Calculated properties

Within r2SCAN+rVV10, NdScO3 (Pnma) is found to have a bulk modulus of 178 GPa. Within band alignment in G0W0 (on r2SCAN's bands), the (0 1 0) surface of orthorhombic LiGaS2 is found to have an ionisation energy by G0W0 of 7.83 eV and an electron affinity by G0W0 at the most stable face of 2.88 eV. Within r2SCAN+rVV10, AlNbCl8 (Cmcm) is found to have an energy of formation of -1.7 eV/atom. The (1 0 1) surface of orthorhombic BaCdSe2 (Pnma) was studied in r2SCAN+rVV10, where its surface energy equals 0.6 J/m2. orthorhombic Sr5Sn2As6 (Pbam) was studied in r2SCAN meta-GGA, where its volume equals 29 Å³/atom. In experiments on Sr5Sn2As6 (Pbam), the volume is 28.80 Å³/atom (150 K, diffraction). triclinic Cu2MgV2O8 (P-1) was studied in r2SCAN+U, where its energy of formation equals -2.0 eV/atom. Within r2SCAN meta-GGA, tetragonal Sc3InS6 (I4_1/amd) is found to have an energy of formation of -1.8 eV/atom. The (110) surface of LaPd2B2C (I4/mmm) was studied in r2SCAN meta-GGA, where its surface energy equals 1.4 J/m2. Within r2SCAN+rVV10, the (1 0 0) surface of tetragonal SiO2 (I-42d) (remark: may be polar) is found to have a surface energy of 3.4 J/m2. Experimentally, SiO2 (amorphous) has a mean surface energy of 0.26 J/m² (296 K, total surface energy (enthalpy), heat of solution). Within r2SCAN meta-GGA, orthorhombic SrNiAl2 (Cmcm) is found to have a bulk modulus of 60 GPa. The (2-1-11) surface of Pd2AuTe6 (P-31m) was studied in optB86b-vdW, where its work function equals 5.2 eV. Within r2SCAN+rVV10, a neutral vacant O site in monoclinic AgFeMo2O8 (C2/m) (O-rich regime) is found to have a defect formation energy of 3.6 eV.